DFT results

Formula & Space group & System & Method & Remark & Result & measured \\
\hline
Cu$_2$O$_2$Pb & C2/c, no. 15 & - & SCAN & - & volume 14.9 Å³ per atom & volume = 15.08 Å³/atom (diffraction) \\
Se$_5$SnSr$_2$ & P2$_1$2$_1$2, no. 18 & - & optB86b-vdW & - & volume 26.9 Å³ per atom & volume = 26.99 Å³/atom (293 K, diffraction) \\
willemite-type zinc germanate & - & geometry optimized with r2SCAN & DD-RSH-CAM with spin-orbit coupling & - & calculated band gap 6.22 eV & band gap = 4.68 eV \\
rock-salt europium telluride & Fm$\bar{3}$m, no. 225 & - & r2SCANh & - & calculated band gap 1.00 eV & band gap = 2.0 eV (4f-5d, optical spectroscopy) \\
antifluorite diberyllium boride & - & - & r2SCAN & - & cohesive energy 4.54 eV per atom & - \\
portlandite calcium hydroxide & - & cell and ions relaxed in r2SCAN+rVV10 & RPA & - & cohesive energy 4.24 eV per atom & cohesive energy = 2097.9 kJ/mol (298 K, enthalpy of atomisation at 298.15 K) \\
geikielite (magnesium titanate) & - & - & revPBE+D3 & the highest of several in any direction & LO phonon at Γ 800 cm⁻¹ & - \\
Cl$_5$Pb$_2$Rb & P2$_1$/c, no. 14 & - & BLYP & - & volume 37.5 Å³ per atom & - \\
wurtzite zinc oxide & - & - & PBEsol & - & volume 11.8 Å³ per atom & volume = 11.90 Å³/atom (293 K, diffraction) \\
wurtzite zinc sulfide & - & - & rVV10 & - & elastic constant C33 137 GPa; elastic constant C44 26.4 GPa; elastic constant C66 30.9 GPa & C33 = 140.8 GPa, C44 = 28.6 GPa, C66 = 32.4 GPa \\
AlB2-type uranium diboride & - & - & B3LYP & - & spin moment of U 1.18 μB & - \\
AsCs$_3$Nb$_2$Se$_{11}$ & Cc, no. 9 & - & BEEF-vdW & - & calculated band gap 1.22 eV & - \\